{"formula": "rock-salt SSr", "xc": "r2SCAN0", "a [Å]": 6.032, "measured": "a = 6.019 Å"}
{"formula": "AlCCr2 MAX phase", "xc": "hybrid DFT (HSE06)", "formation energy [eV per atom]": 0.11}
{"formula": "α-Cr", "xc": "rev-vdW-DF2", "longitudinal sound speed cl [km/s]": 7.20, "shear wave velocity [km/s]": 4.15, "Debye temperature (ΘD) [K]": 602, "measured": "longitudinal speed of sound 6850 m/s (A2 (bcc), 323 K), transverse speed of sound 4005 m/s (293 K), Debye temperature 610 K"}
{"formula": "Au2Lu", "sg": "No. 139", "xc": "DFT (PBE)", "formation energy [eV per atom]": -0.86}
{"formula": "tetragonal Br5CsPb2", "case": "on the r2SCAN+rVV10 structure", "xc": "LC-ωPBE", "computed minimum vertical gap between the valence and conduction bands [eV]": 8.77}
{"formula": "pyrite-type PtSb2", "xc": "r2SCAN0", "bulk modulus K [GPa]": 134}
{"formula": "LiO8V3", "sg": "No. 11", "xc": "HSE06+D3", "highest zone-centre mode frequency (LO/TO splitting included) [cm-1]": 1126}
{"formula": "D03 Fe3Ga", "xc": "RPBE", "a [Å]": 5.833, "measured": "a = 5.812 Å"}